{"formula": "B2 AlRh", "case": "zinc replacing aluminum, site fraction 1/16", "xc": "rVV10", "remark": "doubtful", "electronic density of states near the Fermi level (within about 0.4 eV) [states/eV per atom]": 0.258}
{"formula": "wurtzite GaSb", "sg": "P63mc", "case": "(10-10) surface, 11.2 Å film", "xc": "DFT (PBEsol)", "calculated band-gap energy [eV]": 0.41, "observed": "GaSb (P63mc): band gap 0.84 eV (nanostructure, monochromated valence EELS onset)"}
{"formula": "cubic Fe", "sg": "Fm-3m", "case": "(110) surface plane, film 4.8 angstroms in thickness", "xc": "DFT (PBE)", "remark": "doubtful", "electronic density of states near the Fermi level (within about 0.2 eV) [states/eV per atom]": 1.917}
{"formula": "Zn4S2SeTe", "sg": "Cm", "xc": "Stillinger-Weber (force field)", "bulk modulus [GPa]": 85}
{"formula": "PbSn", "sg": "Pmma", "case": "(100) surface, 7.1 Å film", "xc": "DFT (PBEsol)", "work function [eV]": 4.22}
{"formula": "trigonal Ba2SrTi3O9", "sg": "P-3m1", "xc": "DFT (PBE)", "remark": "doubtful: it includes the strain energy of another functional's geometry", "formation energy [eV per atom]": -3.06}
{"formula": "trigonal InAl2P2As", "sg": "P3m1", "case": "(11-20) surface plane, film 6.0 angstroms in thickness", "xc": "PBE0@PBE", "calculated band-gap energy [eV]": 1.84}
{"formula": "rhombohedral HfZrN2I2", "sg": "R3m", "xc": "r2SCAN+rVV10", "calculated band-gap energy [eV]": 1.02}